## hafnon (hafnium silicate)
r2SCAN+rVV10 results
static ε_r: 11.5
experiment: static permittivity 9.71 (powder, LCR meter at 1 MHz)

## K4Si3B3O12Cl (space group P-43n)
r2SCAN+rVV10 results
static ε_r: 4.9

## LaCuZnAsP (space group P3m1)
r²SCAN results
static ε_r: 25.6

## NaLi2BrCl2 (space group Cmc21)
r²SCAN results
static ε_r: 4.8

## argutite (germanium dioxide)
r²SCAN results
static ε_r: 13.2
experiment: static permittivity 14.5 (single crystal, in the basal plane, infrared reflectance)

## YInP2Se6 (space group P21)
r²SCAN results
static ε_r: 15.7

## HfSe2I2 (space group C2/m)
r2SCAN+rVV10 results
static ε_r: 7.9

## GeSiAs2Se2 (space group Pnna)
r2SCAN+rVV10 results
static ε_r: 10.1

## CsYS2 (space group R-3m)
r²SCAN results
static ε_r: 11.6

## NaGaTe2 (space group I4/mcm)
r2SCAN+rVV10 results
static ε_r: 16.1

## LuThO3I (space group P4/nmm)
r2SCAN+rVV10 results
static ε_r: 16.2

## Sr3As14 (space group P21/c)
r2SCAN+rVV10 results
static ε_r: 16.4

## SrCdAsH (space group P3m1)
r²SCAN results
static ε_r: 17.7

## Au3TaTe4 (space group P-43m)
PBEsol results
static ε_r: 11.7

## KBaTiTaO6 (space group R3m)
r²SCAN results
static ε_r: 71.8

## magnesium boron nitride (space group P4/mmm)
r2SCAN+rVV10 results
static ε_r: 12.9